With HSE06@PBE, we obtain for AlAs₂Ga₂P (space group Cm, No. 8) (-2% biaxial strain parallel to (001)) a theoretical smallest direct gap of 2.254 eV. Calculations on a nanosheet of BiIO (uniaxial strain ε_xx = +2%, x ∥ shortest lattice vector) with PBE0@PBE yield a theoretical smallest direct gap of 3.469 eV. With DFT-PBE, we obtain for Al₂BiLaO₆ (space group I4̄2m, No. 121) (1.5 GPa) a theoretical smallest direct gap of 2.603 eV. Calculations on ferroelectric LiO₃Ta (space group R3c, No. 161) (+2% [112̄0] uniaxial strain) with DFT-PBEsol yield a theoretical smallest direct gap of 3.656 eV. In experiments on unstrained LiO3Ta (R3c), the smallest direct gap is 4.9 eV (298 K). Calculations on InCu7O4 (space group C2/m) (+0.75% biaxial strain in the (001) plane) with PBE+U yield a theoretical smallest direct gap of 0.793 eV. Calculations on 2H-Te₂W (space group P6₃/mmc, No. 194) (-3% biaxial strain parallel to (0001)) with vdW-DF2 yield a theoretical smallest direct gap of 0.984 eV. With GW (G0W0@PBE), we obtain for 2H-Se₂W (-1.6% biaxial strain parallel to (0001)) a theoretical smallest direct gap of 2.145 eV. In experiments on unstrained Se2W (P63/mmc), the smallest direct gap is 1.62 eV (spectroscopic ellipsometry). With DFT (LDA), we obtain for HfO₄Zr (space group Pmmn, No. 59) (+1.6% biaxial strain parallel to (001)) a theoretical smallest direct gap of 3.873 eV. With DFT-PBE, we obtain for Al₂InSb₃ (space group I4̄m2, No. 119) a theoretical smallest direct gap of 0.816 eV. Calculations on TiSSe (space group P3m1) (on the lattice of HfSSe) with DFT-HSE06 yield a theoretical smallest direct gap of 1.053 eV. Calculations on SnF2 (space group Fm-3m) with GW (G0W0@PBE) yield a theoretical smallest direct gap of 5.016 eV. With HSE06@PBE, we obtain for MgO₂Zn (space group P3m1, No. 156) (+2% [0001] uniaxial strain) a theoretical smallest direct gap of 3.337 eV. In the lab, MgO2Zn (alloy, P63mc) shows a band gap of 4.5 eV (film). Calculations on hexagonal diamond Si (space group P63/mmc) with DFT-PBEsol yield a theoretical smallest direct gap of 0.916 eV. In the lab, Si (phase not stated) shows a smallest direct gap of 3.4 eV (4 K). Calculations on AgLi₃O₃ (space group P4₂/mnm, No. 136) with DFT-HSE06 yield a theoretical smallest direct gap of 2.946 eV. With HSEsol, we obtain for Cu₂Se₄SnZn (space group I4̄2m, No. 121) a theoretical smallest direct gap of 0.406 eV. Measurements on Cu2Se4SnZn (I-4) find a band gap of 1.05 eV (single crystal, electrolyte electroreflectance). With HSE06@PBE, we obtain for Br₄Cd₃F₂ (space group I4/mmm, No. 139) (3 GPa) a theoretical smallest direct gap of 3.110 eV.